DFT results

Formula, Space group, Method, Result, measured
half-Heusler LuNiSb, "F-43m, no. 216", r2SCAN, Poisson's ratio (Hill) 0.233; polycrystalline longitudinal sound velocity 4.503 km/s; transverse elastic wave velocity in the polycrystal 2.658 km/s; Debye temperature ΘD from the average sound velocity 322.1 K, "longitudinal speed of sound = 4.5 km/s (polycrystal, 295 K, ultrasonic pulse measurement), transverse speed of sound = 2.585 km/s (polycrystal, 295 K, ultrasonic pulse measurement)"
CuMo4NiPt2, "Amm2, no. 38", r2SCAN, atomic volume 14 Å3/atom, -